{"compound": "NbIr3", "space_group": "P63/mmc", "system": "lattice fixed to that of WIr3", "method": "GGA-PBEsol", "min. optical phonon freq. at Γ (imag. as negative) [1/cm]": 121.0}
{"compound": "BaSI", "space_group": "C2/m", "method": "HSE06", "mean atomic volume [Å3/atom]": 37.5}
{"compound": "NaCuF2", "space_group": "P63/mmc", "method": "GGA-PBEsol", "mean atomic volume [Å3/atom]": 11.5}
{"compound": "VPbO2", "space_group": "R-3m", "system": "uniaxial strain ∥ [11-20]: -1%", "method": "SevenNet-l3i5 (machine-learned potential)", "E_strained − E_unstrained [meV atom⁻¹]": 0.113, "uniaxial stress σ (positive in tension) [GPa]": -0.328}
{"compound": "HP1-silicon disulfide", "system": "under 4 GPa pressure", "method": "PET-OMAD-S+D3(BJ) (machine-learned potential)", "remark": "without LO-TO splitting", "top zone-centre optical mode [1/cm]": 605, "measured": "SiS2 (bulk chain structure of edge-sharing tetrahedra, Ibam) at ambient pressure: highest zone-centre phonon 630 cm⁻¹ (Raman)"}
{"compound": "HgCdSTe", "space_group": "R3m", "method": "HSE06", "E_f [eV/atom]": -0.38}
{"compound": "YScIn2N4", "space_group": "Pmm2", "system": "-3% uniaxial strain along [001]", "method": "rev-vdW-DF2", "calculated electronic band gap [eV]": 1.53}
{"compound": "CsFeF6", "space_group": "R-3m", "method": "MACE-MPA-0+D3(BJ) (machine-learned potential)", "remark": "doubtful: it relaxed to a cell whose proportions differ from the given one's by over 8%", "bulk modulus B0 [GPa]": 22}
{"compound": "Sr2CaO3", "space_group": "P-3m1", "method": "LDA", "c13 [GPa]": 69.45, "c33 [GPa]": 195.9, "c44 [GPa]": 75.97, "polycrystalline Poisson's ratio ν (Hill average)": 0.243, "speed of sound (longitudinal, polycrystalline) [km s⁻¹]": 6.488, "aggregate shear-wave velocity VS [km s⁻¹]": 3.780}
{"compound": "WVTe4", "space_group": "P-6m2", "method": "rVV10", "bulk modulus B0 [GPa]": 37}
{"compound": "Pt7Al", "space_group": "Fm-3m", "system": "lattice fixed to that of Ir7Al", "method": "optB86b-vdW", "remark": "doubtful", "N(E) within ~0.2 eV of EF [states/eV per atom]": 1.014}
{"compound": "Ni2RhAl", "space_group": "P4/mmm", "method": "r²SCAN", "remark": "without LO-TO splitting", "top zone-centre optical mode [1/cm]": 335}
{"compound": "MgPb2I6", "space_group": "C2/m", "method": "rVV10", "remark": "without LO-TO splitting", "top zone-centre optical mode [1/cm]": 188}
{"compound": "Cs2AuAs", "space_group": "Cmcm", "method": "HSE06", "mean atomic volume [Å3/atom]": 37.7}
{"compound": "La3Tl2Ga", "space_group": "P-3m1", "method": "r²SCAN", "remark": "without LO-TO splitting", "top zone-centre optical mode [1/cm]": 122}
{"compound": "HgSnBiSb", "space_group": "I212121", "method": "r²SCAN+SOC", "E_f [eV/atom]": 0.04}
{"compound": "Bi3O4I", "space_group": "P4/mmm", "method": "HSE06", "calculated direct band gap [eV]": 2.613}
{"compound": "Hf3Mn2Pd", "space_group": "P4/mmm", "method": "GGA-PBEsol", "c33 [GPa]": 288.5, "c44 [GPa]": 46.81, "polycrystalline Poisson's ratio ν (Hill average)": 0.333, "speed of sound (longitudinal, polycrystalline) [km s⁻¹]": 4.496, "aggregate shear-wave velocity VS [km s⁻¹]": 2.250, "elastic Debye temperature θD [K]": 298.5}
{"compound": "LiAuTe2", "space_group": "P3m1", "method": "SevenNet-l3i5 (machine-learned potential)", "mean atomic volume [Å3/atom]": 27.8}
{"compound": "CaNbVO6", "space_group": "Cm", "method": "GGA-PBEsol", "remark": "doubtful", "reciprocal of the direction-averaged inverse hole effective mass [m_0]": 3.651}
{"compound": "Ru3Al5", "space_group": "Amm2", "system": "lattice fixed to that of Ag3Al5", "method": "GGA-PBEsol", "N(E) within ~0.2 eV of EF [states/eV per atom]": 0.769}
{"compound": "In8PAs6Sb", "space_group": "R3m", "method": "r²SCAN", "density [g cm⁻³]": 5.451, "nearest-neighbor distance averaged over all atoms [angstrom]": 2.640, "cell length a [angstrom]": 4.341, "unit-cell parameter c [angstrom]": 85.18, "⟨d⟩ from the In site to its 4 NNs [angstrom]": 2.660}
{"compound": "chalcopyrite copper indium diselenide", "system": "uniaxial strain ∥ [110]: +1.6%", "method": "GGA-PBEsol", "E_strained − E_unstrained [meV atom⁻¹]": 1.181, "uniaxial stress σ (positive in tension) [GPa]": 0.997}
{"compound": "In2Al2N3P", "space_group": "C2", "method": "HSE06", "calculated electronic band gap [eV]": 1.35}